Relaxed structures from a DFT study of interstitial Fe in BAs (F-43m)

They can include metastable forms and reference structures, such as a clean host or a free molecule. Learned potentials proposed many of the starting structures, and made any amorphous part.

A periodic cell (As27B27Fe, charge +1, net moment 3 μB), relaxed in HSE06 with forces of up to 0.14 eV/Å left:
55
Lattice="-7.1767 0 7.1767 0 7.1767 7.1767 -7.1767 7.1767 0" pbc="T T T"
B -2.372 0.039 2.383
B -4.781 2.418 2.4
B -0.018 2.394 2.382
B -7.16 4.824 2.382
B -4.805 7.179 2.382
As -3.588 3.609 3.59
As -5.984 6.003 3.591
As -8.371 8.392 3.591
B -4.801 0.039 4.804
B -7.16 2.398 4.804
B -2.393 2.414 4.788
B -4.784 4.804 4.788
B -0.018 4.821 4.804
B -9.514 4.859 4.81
B -7.177 7.198 4.791
B -2.377 7.18 4.804
B -4.839 9.536 4.809
As -5.982 3.612 5.978
As -8.353 6.021 6.017
As -3.591 6.001 5.977
As -10.763 8.394 5.977
As -6 8.375 6.016
As -8.372 10.783 5.978
B -7.177 0.021 7.178
B -9.556 2.4 7.19
B -4.804 2.395 7.16
B -11.975 4.818 7.19
B -7.171 4.796 7.194
B -2.373 4.824 7.16
B -9.58 7.203 7.192
B -4.774 7.193 7.192
B -7.183 9.599 7.193
As -10.765 10.786 8.262
As -8.377 3.608 8.374
As -10.766 5.999 8.374
As -5.986 6.009 8.373
As -13.162 8.39 8.367
As -8.368 8.386 8.373
As -3.588 8.397 8.375
As -5.978 10.787 8.374
As -8.369 13.181 8.367
B -4.79 4.808 9.549
B -9.565 9.586 9.549
B -9.573 4.801 9.577
B -7.177 7.197 9.586
As -8.377 5.998 10.761
As -10.782 8.299 10.775
As -5.978 8.397 10.761
As -13.252 10.77 10.775
Fe -10.766 10.787 10.772
As -8.28 10.801 10.775
As -10.748 13.273 10.776
As -8.372 8.393 13.153
As -10.765 10.786 13.226
As -13.159 13.179 13.153

A periodic cell (As27B27Fe, net moment 2 μB), relaxed in HSE06 with forces of up to 0.13 eV/Å left:
55
Lattice="-7.1767 0 7.1767 0 7.1767 7.1767 -7.1767 7.1767 0" pbc="T T T"
B -2.38 2.379 0.017
B -4.797 4.794 0.018
B -7.176 7.175 0.005
B -2.377 0.01 2.386
B -4.783 2.392 2.4
B -7.168 4.796 2.387
B -2.393 4.781 2.4
B -4.799 7.165 2.388
B -7.183 9.555 2.388
As -3.588 3.586 3.591
As -5.984 5.981 3.587
As -8.369 8.369 3.587
B -4.794 0.01 4.801
B -7.167 2.381 4.801
B -9.549 4.804 4.814
B -4.785 4.782 4.79
B -0.009 4.792 4.801
B -7.178 7.174 4.789
B -2.382 7.163 4.801
B -4.803 9.544 4.819
B -9.568 9.567 4.79
As -5.982 3.586 5.982
As -8.369 5.982 5.986
As -3.588 5.98 5.981
As -10.765 8.37 5.982
As -5.987 8.365 5.987
As -8.371 10.763 5.982
B -4.795 2.38 7.17
B -7.178 4.78 7.184
B -2.381 4.793 7.169
B -9.571 7.174 7.184
B -4.783 7.174 7.184
B -7.177 9.569 7.185
As -10.764 10.763 8.298
As -8.37 3.584 8.374
As -10.767 5.98 8.373
As -5.981 5.978 8.371
As -13.157 8.37 8.369
As -8.373 8.371 8.371
As -3.586 8.37 8.372
As -5.983 10.765 8.373
As -8.372 13.156 8.368
B -4.796 4.799 9.556
B -7.177 7.175 9.575
B -9.558 9.551 9.556
Fe -10.761 10.769 10.741
As -8.371 5.979 10.766
As -10.767 8.3 10.76
As -5.982 8.37 10.766
As -13.223 10.763 10.76
As -8.304 10.765 10.758
As -10.762 13.23 10.758
As -8.373 8.371 13.156
As -10.767 10.761 13.231
As -13.156 13.155 13.156

A periodic cell (As27B27Fe, charge -1, net moment 1 μB), relaxed in HSE06 with forces of up to 0.19 eV/Å left:
55
Lattice="-7.1767 0 7.1767 0 7.1767 7.1767 -7.1767 7.1767 0" pbc="T T T"
B -2.384 2.383 0.018
B -4.793 4.79 0.018
B -7.177 7.175 0.01
B -2.386 0.014 2.388
B -4.785 2.391 2.399
B -0.014 2.385 2.389
B -7.162 4.788 2.389
B -2.391 4.782 2.399
B -4.791 7.159 2.388
As -3.588 3.587 3.58
As -5.981 5.979 3.586
As -8.372 8.37 3.586
B -4.799 0.014 4.807
B -7.16 2.377 4.807
B -9.549 4.799 4.834
B -4.783 4.78 4.79
B -0.017 4.796 4.807
B -7.177 7.175 4.791
B -2.377 7.159 4.807
B -4.805 9.55 4.834
B -9.57 9.569 4.79
As -5.979 3.592 5.98
As -8.37 5.983 5.973
As -3.594 5.976 5.98
As -10.759 8.373 5.98
As -5.984 8.366 5.973
As -8.374 10.758 5.98
B -4.794 2.382 7.171
B -7.179 4.787 7.183
B -2.382 4.791 7.171
B -9.565 7.174 7.183
B -4.789 7.175 7.183
B -7.174 9.563 7.183
As -10.765 10.763 8.303
As -8.375 3.592 8.361
As -10.758 5.977 8.362
As -5.985 5.983 8.361
As -13.156 8.373 8.375
As -8.368 8.366 8.361
As -3.595 8.373 8.361
As -5.978 10.757 8.361
As -8.374 13.153 8.375
B -4.812 4.813 9.576
B -7.176 7.175 9.575
B -9.541 9.536 9.576
Fe -10.764 10.764 10.722
As -8.375 5.977 10.759
As -10.759 8.29 10.765
As -5.978 8.373 10.759
As -13.236 10.77 10.768
As -8.294 10.756 10.768
As -10.771 13.236 10.764
As -8.374 8.373 13.155
As -10.765 10.763 13.221
As -13.156 13.153 13.155

A periodic cell (As27B27Fe, charge +2, net moment 4 μB), relaxed in HSE06 with forces of up to 0.15 eV/Å left:
55
Lattice="-7.1767 0 7.1767 0 7.1767 7.1767 -7.1767 7.1767 0" pbc="T T T"
B -2.372 2.37 0.023
B -4.805 4.803 0.023
B -7.176 7.175 0.013
B -2.375 0.017 2.376
B -4.781 2.394 2.4
B -0.019 2.373 2.375
B -7.157 4.801 2.376
B -2.396 4.779 2.4
B -4.802 7.156 2.376
As -3.588 3.587 3.587
As -5.977 5.975 3.588
As -8.377 8.375 3.588
B -4.807 0.017 4.814
B -7.158 2.368 4.814
B -2.395 2.394 4.785
B -9.525 4.822 4.806
B -4.781 4.779 4.785
B -0.018 4.805 4.814
B -7.177 7.175 4.766
B -2.37 7.156 4.814
B -4.828 9.527 4.806
As -5.978 3.591 5.976
As -8.348 6.004 6.006
As -3.593 5.975 5.976
As -6.005 8.346 6.006
As -10.761 8.375 5.975
As -8.375 10.759 5.976
B -4.805 2.37 7.157
B -7.174 4.769 7.182
B -2.372 4.802 7.158
B -9.582 7.178 7.181
B -4.771 7.172 7.181
B -7.179 9.581 7.182
As -10.765 10.763 8.257
As -8.375 3.592 8.374
As -10.759 5.976 8.374
As -5.998 5.999 8.361
As -13.158 8.37 8.369
As -8.355 8.351 8.361
As -3.594 8.374 8.374
As -5.978 10.758 8.374
As -8.372 13.156 8.369
B -4.795 4.79 9.531
B -9.558 9.56 9.531
B -7.176 7.175 9.587
As -8.375 5.975 10.759
As -10.768 8.263 10.774
As -5.978 8.374 10.759
As -13.264 10.76 10.773
Fe -10.765 10.763 10.795
As -8.266 10.766 10.773
As -10.762 13.263 10.774
As -8.368 8.366 13.163
As -13.162 13.16 13.164
As -10.765 10.763 13.262

A periodic cell (As27B27Fe, charge +4), relaxed in HSE06 with forces of up to 0.13 eV/Å left:
55
Lattice="-7.1767 0 7.1767 0 7.1767 7.1767 -7.1767 7.1767 0" pbc="T T T"
B -0.019 2.358 2.345
B -4.819 7.152 2.346
B -2.405 4.769 2.37
As -3.6 3.575 3.591
As -5.99 5.964 3.593
As -8.384 8.365 3.593
B -7.187 7.165 4.741
B -2.407 2.385 4.765
B -9.526 4.823 4.777
B -4.791 4.766 4.765
B -0.023 4.795 4.793
B -2.38 7.149 4.793
B -4.848 9.506 4.773
As -5.989 3.578 5.982
As -8.358 5.995 6.015
As -3.601 5.964 5.982
As -6.013 8.337 6.014
As -10.773 8.365 5.982
As -8.386 10.751 5.982
B -4.816 2.359 7.154
B -7.184 4.76 7.157
B -2.383 4.791 7.154
B -9.592 7.169 7.158
B -4.783 7.159 7.157
B -0.011 7.164 7.164
B -2.382 9.535 7.159
B -7.191 9.568 7.157
B -4.817 11.969 7.159
As -10.777 10.752 8.295
As -8.386 3.58 8.374
As -10.772 5.963 8.374
As -6.008 5.985 8.362
As -8.366 8.344 8.362
As -13.174 8.353 8.363
As -3.603 8.365 8.374
As -5.989 10.748 8.374
As -8.378 13.151 8.363
B -4.814 4.794 9.509
B -2.38 7.174 9.523
B -9.566 9.528 9.509
B -4.794 9.559 9.547
B -7.181 11.969 9.523
B -7.187 7.164 9.569
As -8.386 5.964 10.766
As -10.783 8.274 10.772
As -5.989 8.364 10.767
As -13.248 10.743 10.779
Fe -10.778 10.749 10.77
As -8.305 10.765 10.783
As -10.766 13.229 10.776
B -4.818 7.178 11.971
B -7.175 9.533 11.97
As -8.376 8.35 13.161
As -10.772 10.756 13.236
As -13.176 13.154 13.161

A periodic cell (As27B27Fe, charge -2), relaxed in HSE06 with forces of up to 0.22 eV/Å left:
55
Lattice="-7.1767 0 7.1767 0 7.1767 7.1767 -7.1767 7.1767 0" pbc="T T T"
B -2.396 2.396 0.002
B -4.785 2.388 2.396
B -7.182 4.78 2.403
B -2.39 4.783 2.396
B -9.566 7.175 2.402
B -4.787 7.172 2.401
B -7.171 9.567 2.403
As -3.588 3.586 3.59
As -5.988 5.982 3.587
As -8.366 8.366 3.585
B -7.18 2.397 4.789
B -4.787 4.784 4.795
B -11.955 7.174 4.789
B -7.175 7.177 4.798
B -2.395 7.172 4.79
B -4.798 9.529 4.844
B -9.566 9.563 4.795
B -7.172 11.949 4.788
B -9.541 4.815 4.853
As -5.984 3.584 5.985
As -8.379 5.974 5.97
As -3.586 5.98 5.985
As -10.769 8.369 5.986
As -5.972 8.38 5.968
As -8.37 10.765 5.986
B -7.179 4.793 7.183
B -9.559 7.174 7.183
B -4.794 7.178 7.181
B -11.959 9.57 7.186
B -7.176 9.558 7.184
B -9.572 11.955 7.185
B -4.779 11.95 7.178
B -7.176 14.348 7.179
As -8.367 3.583 8.367
As -10.768 5.98 8.366
As -5.976 5.975 8.372
As -13.155 8.372 8.372
As -8.382 8.38 8.376
As -3.583 8.368 8.366
As -10.768 10.765 8.354
As -5.986 10.765 8.367
As -8.376 13.151 8.374
B -4.818 4.824 9.556
B -7.178 7.177 9.562
B -9.549 9.528 9.57
As -13.172 10.766 10.75
Fe -10.77 10.791 10.73
As -8.368 5.979 10.769
As -10.766 8.345 10.755
As -5.983 8.37 10.77
As -8.358 10.763 10.757
As -10.765 13.18 10.752
As -8.378 8.377 13.15
As -13.148 13.145 13.147
As -10.762 10.763 13.171

A periodic cell (As27B27Fe, charge -2, net moment 2 μB), relaxed in HSE06 with forces of up to 0.16 eV/Å left:
55
Lattice="-7.1767 0 7.1767 0 7.1767 7.1767 -7.1767 7.1767 0" pbc="T T T"
B -2.383 2.383 0.021
B -4.794 4.79 0.022
B -7.176 7.174 0.011
B -2.389 0.013 2.39
B -4.787 2.389 2.406
B -0.014 2.387 2.39
B -7.162 4.787 2.39
B -2.389 4.785 2.407
B -4.787 7.161 2.39
As -3.588 3.587 3.576
As -5.978 5.977 3.579
As -8.376 8.373 3.578
B -4.799 0.016 4.809
B -7.159 2.376 4.809
B -9.55 4.797 4.834
B -4.782 4.78 4.797
B -0.018 4.796 4.81
B -7.177 7.175 4.79
B -2.377 7.158 4.809
B -4.801 9.546 4.833
B -9.571 9.569 4.797
As -5.979 3.585 5.975
As -8.369 5.982 5.972
As -3.587 5.977 5.975
As -10.766 8.373 5.976
As -5.984 8.365 5.973
As -8.374 10.764 5.976
B -4.791 2.385 7.175
B -7.175 4.786 7.187
B -2.386 4.788 7.174
B -9.564 7.177 7.186
B -4.789 7.172 7.188
B -7.178 9.563 7.187
As -10.764 10.763 8.306
As -8.374 3.591 8.359
As -10.759 5.977 8.358
As -5.987 5.985 8.361
As -13.154 8.374 8.367
As -8.366 8.363 8.36
As -3.594 8.373 8.358
As -5.979 10.759 8.358
As -8.376 13.152 8.368
B -4.819 4.816 9.58
B -7.176 7.175 9.583
B -9.535 9.532 9.582
Fe -10.766 10.772 10.727
As -8.373 5.979 10.758
As -10.753 8.292 10.762
As -5.981 8.371 10.758
As -13.239 10.774 10.763
As -8.291 10.752 10.761
As -10.777 13.239 10.761
As -8.372 8.371 13.148
As -13.157 13.155 13.148
As -10.765 10.762 13.222

A periodic cell (As27B27Fe, charge +3, net moment 5 μB), relaxed in HSE06 with forces of up to 0.12 eV/Å left:
55
Lattice="-7.1767 0 7.1767 0 7.1767 7.1767 -7.1767 7.1767 0" pbc="T T T"
B -4.808 4.825 0.019
B -2.369 0.037 2.375
B -4.78 2.415 2.391
B -7.155 4.819 2.371
B -4.809 7.182 2.375
As -3.589 3.609 3.6
As -5.979 6 3.597
As -8.375 8.395 3.597
B -4.809 0.041 4.81
B -7.158 2.394 4.808
B -2.393 2.416 4.779
B -9.526 4.833 4.814
B -4.785 4.803 4.779
B -0.02 4.824 4.808
B -7.177 7.197 4.769
B -2.368 7.177 4.81
B -4.829 9.562 4.814
As -5.982 3.615 5.988
As -8.357 6.028 6.004
As -3.59 5.996 5.988
As -10.764 8.4 5.988
As -5.998 8.367 6.004
As -8.372 10.78 5.988
B -7.177 0.021 7.182
B -9.546 2.394 7.196
B -4.81 2.399 7.156
B -7.177 4.8 7.175
B -2.368 4.819 7.156
B -9.585 7.199 7.177
B -4.77 7.196 7.176
B -7.177 9.596 7.175
As -10.766 10.786 8.27
As -8.377 3.615 8.379
As -10.764 6.001 8.383
As -6.001 6.026 8.362
As -13.163 8.395 8.378
As -8.354 8.369 8.362
As -3.59 8.394 8.383
As -5.977 10.781 8.379
As -8.368 13.177 8.378
B -7.199 2.399 9.548
B -4.815 4.823 9.53
B -9.539 9.572 9.53
B -9.574 4.803 9.568
B -7.177 7.198 9.58
As -8.376 5.997 10.77
As -10.764 8.289 10.779
As -5.978 8.398 10.77
As -13.27 10.789 10.77
Fe -10.766 10.786 10.777
As -8.261 10.783 10.77
As -10.767 13.283 10.778
As -8.367 8.391 13.172
As -13.163 13.181 13.171
As -10.765 10.786 13.268

A periodic cell (As27B27Fe, charge +4, net moment 4 μB), relaxed in HSE06 with forces of up to 0.13 eV/Å left:
55
Lattice="-7.1767 0 7.1767 0 7.1767 7.1767 -7.1767 7.1767 0" pbc="T T T"
B -2.371 2.372 0.006
B -4.806 4.801 0.006
B -2.367 0.015 2.363
B -0.02 2.373 2.361
B -7.156 4.8 2.361
B -4.809 7.158 2.364
As -3.588 3.586 3.607
As -5.98 5.978 3.602
As -8.374 8.372 3.602
B -4.805 0.018 4.799
B -7.156 2.373 4.797
B -2.392 2.392 4.769
B -9.515 4.823 4.798
B -4.785 4.781 4.769
B -0.02 4.8 4.797
B -7.177 7.175 4.76
B -2.372 7.155 4.799
B -4.838 9.527 4.798
As -5.98 3.592 5.995
As -8.351 6.007 6.017
As -3.591 5.973 5.996
As -6.002 8.343 6.017
As -10.762 8.376 5.996
As -8.373 10.758 5.996
B -4.809 2.372 7.146
B -2.368 4.801 7.146
B -7.175 4.775 7.17
B -9.583 7.177 7.17
B -4.77 7.172 7.17
B -7.179 9.575 7.17
As -10.765 10.763 8.271
As -8.377 3.59 8.387
As -10.764 5.977 8.389
As -5.997 5.998 8.375
As -13.165 8.368 8.38
As -8.356 8.351 8.376
As -3.589 8.373 8.389
As -5.976 10.76 8.387
As -8.365 13.158 8.38
B -4.802 4.79 9.52
B -9.551 9.56 9.52
B -9.572 4.781 9.558
B -7.176 7.175 9.571
B -4.781 9.569 9.557
As -8.376 5.976 10.777
As -10.774 8.264 10.787
As -5.977 8.374 10.777
As -13.27 10.756 10.781
Fe -10.765 10.763 10.791
As -8.26 10.771 10.781
As -10.756 13.263 10.787
As -8.369 8.369 13.174
As -13.161 13.157 13.174
As -10.765 10.763 13.267
B -7.177 7.175 14.344

A periodic cell (As27B27Fe, charge +3, net moment 3 μB), relaxed in HSE06 with forces of up to 0.14 eV/Å left:
55
Lattice="-7.1767 0 7.1767 0 7.1767 7.1767 -7.1767 7.1767 0" pbc="T T T"
B -2.374 0.039 2.367
B -4.783 2.416 2.394
B -7.158 4.825 2.367
As -3.589 3.609 3.595
As -5.977 5.997 3.595
As -8.377 8.398 3.595
B -4.805 0.039 4.808
B -7.159 2.393 4.808
B -2.396 2.416 4.779
B -9.521 4.849 4.793
B -4.782 4.802 4.779
B -0.019 4.825 4.808
B -7.177 7.197 4.757
B -2.373 7.18 4.808
B -4.834 9.546 4.792
As -5.977 3.614 5.985
As -8.347 6.028 6.021
As -3.594 5.996 5.985
As -10.761 8.399 5.985
As -6.008 8.367 6.02
As -8.377 10.781 5.985
B -7.177 0.021 7.181
B -9.55 2.393 7.191
B -4.805 2.393 7.154
B -11.981 4.825 7.191
B -7.174 4.79 7.176
B -2.373 4.825 7.154
B -9.583 7.201 7.176
B -4.771 7.194 7.176
B -7.18 9.605 7.176
As -10.766 10.786 8.264
As -8.376 3.614 8.384
As -10.76 5.998 8.384
As -5.996 6.018 8.375
As -13.161 8.391 8.373
As -8.358 8.377 8.375
As -3.594 8.397 8.384
As -5.978 10.781 8.384
As -8.37 13.181 8.373
B -7.196 2.394 9.543
B -4.79 4.804 9.525
B -11.98 7.18 9.544
B -9.565 9.591 9.524
B -9.572 4.802 9.571
B -7.177 7.197 9.581
As -8.376 5.998 10.77
As -10.776 8.285 10.784
As -5.978 8.397 10.77
As -13.266 10.776 10.782
Fe -10.765 10.785 10.812
As -8.264 10.796 10.782
As -10.755 13.287 10.784
As -8.369 8.389 13.169
As -13.162 13.183 13.169
As -10.765 10.786 13.275

A periodic cell (As27B27Fe, charge +1, net moment 3 μB), relaxed in DD-RSH-CAM:
55
Lattice="-7.1767 0 7.1767 0 7.1767 7.1767 -7.1767 7.1767 0" pbc="T T T"
B -2.373 0.04 2.385
B -4.783 2.415 2.4
B -0.019 2.394 2.384
B -7.159 4.824 2.384
B -4.805 7.178 2.385
As -3.589 3.609 3.587
As -5.984 6.003 3.59
As -8.371 8.391 3.59
B -4.8 0.039 4.803
B -7.161 2.398 4.804
B -2.394 2.414 4.789
B -4.784 4.804 4.789
B -0.017 4.82 4.804
B -9.509 4.865 4.824
B -7.176 7.198 4.798
B -2.377 7.18 4.803
B -4.845 9.531 4.822
As -5.982 3.61 5.977
As -8.354 6.02 6.015
As -3.588 6.002 5.977
As -10.766 8.393 5.977
As -5.998 8.376 6.015
As -8.372 10.785 5.977
B -7.177 0.021 7.184
B -9.554 2.4 7.192
B -4.803 2.396 7.157
B -11.976 4.818 7.192
B -7.17 4.799 7.194
B -2.375 4.822 7.157
B -9.577 7.205 7.193
B -4.777 7.19 7.193
B -7.184 9.597 7.194
As -10.765 10.786 8.252
As -8.375 3.608 8.373
As -10.767 5.999 8.373
As -5.985 6.007 8.374
As -13.159 8.393 8.368
As -8.369 8.388 8.374
As -3.587 8.396 8.372
As -5.979 10.787 8.373
As -8.373 13.179 8.368
B -4.796 4.815 9.544
B -9.559 9.579 9.544
B -9.571 4.803 9.577
B -7.177 7.198 9.582
As -8.373 5.999 10.763
As -10.782 8.294 10.775
As -5.981 8.396 10.763
As -13.256 10.772 10.774
Fe -10.766 10.787 10.756
As -8.276 10.8 10.774
As -10.749 13.277 10.776
As -8.371 8.391 13.154
As -10.765 10.787 13.23
As -13.16 13.181 13.153

A periodic cell (As27B27Fe, net moment 2 μB), relaxed in DD-RSH-CAM with forces of up to 0.11 eV/Å left:
55
Lattice="-7.1767 0 7.1767 0 7.1767 7.1767 -7.1767 7.1767 0" pbc="T T T"
B -2.377 2.376 0.022
B -4.8 4.796 0.022
B -7.177 7.175 0.006
B -2.374 0.015 2.385
B -4.782 2.392 2.399
B -0.014 2.375 2.385
B -7.162 4.799 2.385
B -2.394 4.781 2.4
B -4.802 7.159 2.385
As -3.588 3.587 3.589
As -5.982 5.979 3.585
As -8.371 8.37 3.586
B -4.797 0.013 4.804
B -7.162 2.379 4.804
B -9.547 4.804 4.815
B -4.784 4.782 4.789
B -0.014 4.794 4.804
B -7.178 7.174 4.787
B -2.38 7.16 4.804
B -4.806 9.545 4.819
B -9.569 9.568 4.789
As -5.98 3.586 5.979
As -8.366 5.985 5.988
As -3.587 5.978 5.98
As -10.766 8.372 5.979
As -5.989 8.363 5.989
As -8.373 10.764 5.98
B -4.798 2.378 7.166
B -7.176 4.778 7.185
B -2.379 4.795 7.167
B -9.573 7.176 7.185
B -4.78 7.174 7.185
B -7.178 9.572 7.185
As -10.765 10.763 8.28
As -8.372 3.584 8.373
As -10.767 5.979 8.372
As -5.983 5.98 8.37
As -13.158 8.37 8.369
As -8.37 8.369 8.37
As -3.585 8.371 8.373
As -5.981 10.766 8.373
As -8.371 13.156 8.369
B -4.798 4.798 9.56
B -7.176 7.175 9.579
B -9.556 9.552 9.56
Fe -10.763 10.766 10.743
As -8.373 5.978 10.765
As -10.769 8.28 10.757
As -5.98 8.372 10.765
As -13.247 10.76 10.757
As -8.281 10.766 10.756
As -10.761 13.249 10.756
As -8.372 8.371 13.156
As -10.766 10.761 13.249
As -13.158 13.156 13.156

A periodic cell (As27B27Fe, charge -1, net moment 1 μB), relaxed in DD-RSH-CAM:
55
Lattice="-7.1767 0 7.1767 0 7.1767 7.1767 -7.1767 7.1767 0" pbc="T T T"
B -2.38 2.379 0.027
B -4.797 4.794 0.027
B -7.177 7.175 0.008
B -2.383 0.015 2.389
B -4.785 2.39 2.407
B -0.015 2.382 2.39
B -7.162 4.791 2.39
B -2.391 4.783 2.406
B -4.793 7.158 2.389
As -3.588 3.587 3.581
As -5.979 5.976 3.58
As -8.375 8.373 3.58
B -4.799 0.016 4.804
B -7.161 2.377 4.806
B -9.551 4.8 4.825
B -4.783 4.781 4.793
B -0.016 4.795 4.806
B -7.177 7.175 4.786
B -2.378 7.157 4.804
B -4.802 9.55 4.825
B -9.57 9.569 4.793
As -5.981 3.584 5.976
As -8.365 5.986 5.984
As -3.586 5.978 5.976
As -10.768 8.372 5.976
As -5.988 8.364 5.984
As -8.372 10.766 5.976
B -4.794 2.382 7.166
B -7.174 4.782 7.189
B -2.382 4.791 7.166
B -9.569 7.178 7.189
B -4.784 7.172 7.189
B -7.179 9.568 7.189
As -10.765 10.763 8.283
As -8.373 3.588 8.368
As -10.764 5.978 8.367
As -5.986 5.984 8.366
As -13.154 8.373 8.369
As -8.367 8.366 8.366
As -3.59 8.372 8.367
As -5.981 10.762 8.368
As -8.375 13.153 8.369
B -4.808 4.809 9.566
B -7.176 7.175 9.584
B -9.546 9.541 9.566
Fe -10.765 10.764 10.732
As -8.371 5.978 10.76
As -10.758 8.28 10.758
As -5.982 8.372 10.76
As -13.246 10.77 10.758
As -8.284 10.756 10.758
As -10.772 13.247 10.758
As -8.374 8.371 13.15
As -10.765 10.763 13.246
As -13.156 13.155 13.15

A periodic cell (As27B27Fe, charge +2, net moment 4 μB), relaxed in DD-RSH-CAM with forces of up to 0.11 eV/Å left:
55
Lattice="-7.1767 0 7.1767 0 7.1767 7.1767 -7.1767 7.1767 0" pbc="T T T"
B -2.371 2.371 0.025
B -4.806 4.802 0.025
B -7.177 7.175 0.016
B -2.376 0.02 2.379
B -4.783 2.393 2.4
B -0.02 2.374 2.378
B -7.156 4.799 2.378
B -2.394 4.78 2.4
B -4.801 7.154 2.379
As -3.588 3.587 3.585
As -5.978 5.976 3.585
As -8.375 8.374 3.585
B -4.807 0.019 4.816
B -7.157 2.369 4.816
B -2.394 2.393 4.785
B -9.516 4.833 4.823
B -4.782 4.78 4.785
B -0.02 4.804 4.816
B -7.176 7.175 4.776
B -2.37 7.154 4.816
B -4.837 9.516 4.823
As -5.978 3.588 5.976
As -8.351 6.002 6
As -3.59 5.974 5.976
As -6.002 8.348 6
As -10.763 8.375 5.976
As -8.376 10.761 5.976
B -4.804 2.372 7.159
B -7.174 4.774 7.182
B -2.372 4.801 7.158
B -9.579 7.177 7.182
B -4.774 7.173 7.182
B -7.179 9.576 7.182
As -10.765 10.763 8.252
As -8.374 3.59 8.372
As -10.761 5.976 8.372
As -6 6 8.356
As -13.157 8.371 8.371
As -8.354 8.35 8.356
As -3.592 8.374 8.372
As -5.979 10.759 8.373
As -8.373 13.156 8.371
B -4.812 4.808 9.52
B -9.541 9.541 9.52
B -7.177 7.175 9.585
As -8.374 5.976 10.761
As -10.762 8.256 10.771
As -5.979 8.374 10.761
As -13.27 10.766 10.77
Fe -10.765 10.763 10.786
As -8.26 10.761 10.77
As -10.768 13.27 10.771
As -8.367 8.365 13.163
As -13.162 13.161 13.163
As -10.765 10.763 13.266

A periodic cell (As27B27Fe, charge +4), relaxed in DD-RSH-CAM:
55
Lattice="-7.1767 0 7.1767 0 7.1767 7.1767 -7.1767 7.1767 0" pbc="T T T"
B -0.025 2.36 2.35
B -2.404 4.769 2.369
B -4.817 7.145 2.351
As -3.6 3.575 3.595
As -5.992 5.964 3.592
As -8.383 8.363 3.592
B -2.406 2.382 4.761
B -9.528 4.826 4.792
B -4.794 4.768 4.76
B -0.028 4.793 4.791
B -2.381 7.142 4.792
B -7.189 7.162 4.751
B -4.852 9.5 4.787
As -5.989 3.58 5.988
As -8.361 5.994 6.007
As -3.602 5.962 5.985
As -6.007 8.34 6.004
As -10.772 8.368 5.988
As -8.385 10.75 5.984
B -2.381 4.791 7.148
B -4.817 2.36 7.152
B -7.187 4.766 7.155
B -9.589 7.166 7.156
B -4.786 7.16 7.156
B -0.01 7.164 7.161
B -2.381 9.536 7.163
B -7.19 9.563 7.154
B -4.818 11.968 7.163
As -10.773 10.754 8.286
As -8.385 3.579 8.374
As -10.772 5.964 8.374
As -6.01 5.986 8.36
As -8.362 8.343 8.359
As -13.174 8.353 8.37
As -3.603 8.365 8.373
As -5.989 10.749 8.373
As -8.377 13.152 8.369
B -4.831 4.806 9.508
B -2.385 7.179 9.527
B -9.553 9.512 9.504
B -4.794 9.56 9.544
B -7.178 11.964 9.527
B -7.188 7.163 9.56
As -8.385 5.964 10.767
As -10.773 8.263 10.767
As -5.99 8.364 10.767
As -13.26 10.749 10.774
Fe -10.773 10.755 10.771
As -8.292 10.755 10.777
As -10.776 13.245 10.769
B -4.818 7.187 11.969
B -7.17 9.535 11.969
As -8.378 8.351 13.163
As -10.773 10.756 13.245
As -13.173 13.153 13.162

A periodic cell (As27B27Fe, charge -2), relaxed in DD-RSH-CAM with forces of up to 0.21 eV/Å left:
55
Lattice="-7.1767 0 7.1767 0 7.1767 7.1767 -7.1767 7.1767 0" pbc="T T T"
B -2.386 2.387 0.017
B -4.79 4.787 0.018
B -7.179 7.172 0.018
B -2.398 0.005 2.395
B -4.788 2.388 2.399
B -0.02 2.38 2.396
B -7.169 4.779 2.393
B -2.388 4.786 2.409
B -4.794 7.152 2.395
As -3.584 3.589 3.578
As -5.99 5.968 3.581
As -8.387 8.362 3.583
B -4.8 0.015 4.81
B -7.157 2.379 4.811
B -4.791 4.774 4.796
B -7.169 7.181 4.791
B -2.38 7.163 4.81
B -4.799 9.545 4.819
B -9.578 9.563 4.8
B -7.181 11.97 4.811
B -9.545 4.813 4.855
As -5.981 8.372 5.949
As -5.978 3.59 5.983
As -8.367 5.987 5.971
As -3.588 5.976 5.976
As -10.76 8.374 5.983
As -8.374 10.762 5.976
B -7.166 4.795 7.186
B -9.559 7.182 7.186
B -4.794 7.183 7.176
B -11.967 9.561 7.189
B -7.164 9.563 7.177
B -9.568 11.959 7.18
As -10.767 10.759 8.325
As -8.374 3.596 8.358
As -10.752 5.978 8.357
As -5.983 5.984 8.353
As -13.156 8.371 8.373
As -8.368 8.367 8.355
As -3.594 8.376 8.353
As -5.978 10.757 8.353
As -8.384 13.146 8.374
B -4.843 4.8 9.581
B -7.167 7.181 9.569
B -9.554 9.51 9.582
Fe -10.72 10.815 10.729
As -8.369 5.981 10.758
As -10.753 8.301 10.754
As -5.981 8.372 10.755
As -8.303 10.744 10.767
As -13.225 10.77 10.755
As -10.784 13.229 10.766
As -8.376 8.371 13.152
As -10.757 10.771 13.201
As -13.158 13.152 13.153
